First-principles data

With r2SCAN+D3(BJ), we obtain for Ba2SrCaO4 (P2/m) a lowest zone-center optical phonon frequency (negative if imaginary) of 66.15 cm⁻¹, a mean electronic dielectric constant ε_∞ of 3.797 and an isotropically averaged refractive index n(λ → ∞) of 1.948.
With PET-MAD-S 1.6 (machine-learned potential), we obtain for WZn2Ag (P4/mmm) a lowest zone-center optical phonon frequency (negative if imaginary) of 69.98 cm⁻¹.
Calculations on CdZnSeTe (Pmm2) with PET-OMAD-S (machine-learned potential) yield a mean κ_lat (T = 300 K) of 5.370 W/m-K and an orientation-averaged phonon thermal conductivity at 300 K for isotopically pure material of 5.479 W/m-K.
Calculations on KAgO2 (C2/c) (+1% biaxial strain parallel to (001)) with DFT-PBEsol (remark: without LO-TO splitting) yield an ω_max(Γ) of 590 cm⁻¹.
With DFT-PBEsol, we obtain for Ti4Ni4In2BiSb (I-4) (-0.5% biaxial strain parallel to (001)) (remark: without LO-TO splitting) an ω_max(Γ) of 268 cm⁻¹.
With HSE12s+SOC, we obtain for Li2GeSe3 (Imm2) a theoretical E_g (direct) of 1.599 eV and a hole effective mass m_h* harmonically averaged over directions of 0.918 m₀.
Calculations on SrGa2O4 (C2) with DFT-PBEsol yield a bulk modulus B of 69 GPa.
Calculations on Mg2IrCu3 (R-3m) with hybrid DFT (HSE06) yield a mean atomic volume of 14.8 Å3/atom.
Calculations on Zr3CuAu2Ga3Sn3 (P-1) (-2% biaxial strain in the (010) plane) with DFT (r2SCAN) (remark: without LO-TO splitting) yield an ω_max(Γ) of 231 cm⁻¹.
With WC, we obtain for MgCd2S3 (P3m1) (+1.2% biaxial strain in the (0001) plane) a hole effective mass m_h* harmonically averaged over directions of 0.395 m₀.
With hybrid DFT (HSE06), we obtain for MgSiPAs (I212121) a theoretical E_g (direct) of 1.888 eV.
With DFT (r2SCAN), we obtain for Al2PSb (R3m) a lowest zone-center optical phonon frequency (negative if imaginary) of 80.26 cm⁻¹, a mean κ_lat (T = 300 K) of 38.66 W/m-K, a κ_L (⊥ c, 300 K) of 42.79 W/m-K, a κ_L along the c axis at 300 K of 30.41 W/m-K and an orientation-averaged phonon thermal conductivity at 300 K for isotopically pure material of 39.70 W/m-K.
Calculations on MgCu2SiS4 (I-42m) with PET-OMat-S (machine-learned potential) yield a lowest zone-center optical phonon frequency (negative if imaginary) of 78.97 cm⁻¹.
Calculations on AgCuCdSnSeS3 (P1) with PET-OMat-S (machine-learned potential) yield a G_Hill of 18.54 GPa, a Young's modulus (Voigt–Reuss–Hill average) of 49.91 GPa, a highest zone-center phonon frequency of the computed cell of 293.9 cm⁻¹, a mixing enthalpy with respect to I-4 AgCuCdSnSe4 and I-4 AgCuCdSnS4 of 1.826 meV/atom, a Poisson's ratio (Voigt–Reuss–Hill average) of 0.346 and a longitudinal wave velocity of the polycrystalline aggregate of 3.987 km s⁻¹.
Experimentally, SrZn2P2 (P-3m1) has a band gap of 1.7 eV (powder, diffuse reflectance). Calculations on SrZn2P2 (P-3m1) with hybrid DFT (HSE06) yield a theoretical energy gap of 1.49 eV.
Calculations on ScLaAgCu (F-43m) with DFT-PBEsol yield a lowest zone-center optical phonon frequency (negative if imaginary) of 54.48 cm⁻¹.
Experimentally, BiSCl (SbSI type, Pnma) has a band gap of 1.89 eV. Calculations on BiSCl (P63mc) with HSE06@PBE yield a theoretical E_g (direct) of 2.284 eV.
Calculations on Sn2Sc2Se5 (P-3m1) with rVV10 yield a lowest zone-center optical phonon frequency (negative if imaginary) of 35.99 cm⁻¹.
With HSEsol, we obtain for CaCuPtSi2 (I-4m2) (-1.2% biaxial strain parallel to (001)) a mean atomic volume of 16.2 Å3/atom.
With MACE-MPA-0 (machine-learned potential), we obtain for Cs2KZrOH5 (I4mm) a mean atomic volume of 21.1 Å3/atom.
With PET-OMAD-S (machine-learned potential), we obtain for W5Mo4 (I4/mmm) a mean atomic volume of 15.5 Å3/atom.
Calculations on TaMo3 (Immm) with MVS yield an electronic DOS in a window of about ±0.2 eV centered on the Fermi energy of 0.431 states/eV per atom and a mean Fermi velocity ⟨v_F⟩ of 7.476 10⁵ m/s.
With DFT (r2SCAN), we obtain for Ba2Ni2SnSbGe4 (Amm2) (fixed Ba2Pt2SnSbGe4 cell) (remark: without LO-TO splitting) an ω_max(Γ) of 179 cm⁻¹.
With DFT-PBEsol, we obtain for Cd2PbSe2S2 (Fmm2) a G_Hill of 12.25 GPa, a Young's modulus (Voigt–Reuss–Hill average) of 31.33 GPa, a Poisson's ratio (Voigt–Reuss–Hill average) of 0.279, a longitudinal wave velocity of the polycrystalline aggregate of 2.657 km s⁻¹ and an isotropic aggregate V_S of 1.470 km s⁻¹.